DFT results

formula; space group; case; method; remark; result; experiment
PbBi₃Fe₃TiO₁₂; P1, #1; neutral Pb antisite on the Bi site (site 2 of 3), 40-atom cell; GGA-PBEsol; "not the ground state; doubtful: the cell isn't fully relaxed"; "net spin moment of the cell 28.74 μB; largest spin moment on one atom 3.592 μB"; -
MgZn₃S₃Te; Pm, #6; -; GGA-PBEsol; -; bulk modulus 64 GPa; -
BaSr2O3; Immm; (100) surface, 3.7 Å film; HISS; -; ionization potential 4.28 eV; -
(110)-oriented In₃As₂Sb surface; Cmc2₁, #36; 8.6 Å film; HSE06; -; ionization potential 5.31 eV; -
SrBe₂N₂; I4/mcm, #140; -; GGA-PBEsol; -; volume 11.6 Å³ per atom; volume = 11.93 Å³/atom (diffraction)
(101)-oriented BaSr₂Sc₂O₆ surface; I4/mmm, #139; 4.0 Å film; r²SCAN+D3(BJ)-ATM; -; electron affinity 1.32 eV; -
Ca2Y4Ag3; Amm2; -; LDA; doubtful: it includes the strain energy of another functional's geometry; formation energy -0.12 eV per atom; -
KAuCl₂; C2/m, #12; -; GAM; -; mean electron effective mass 0.65 electron masses; -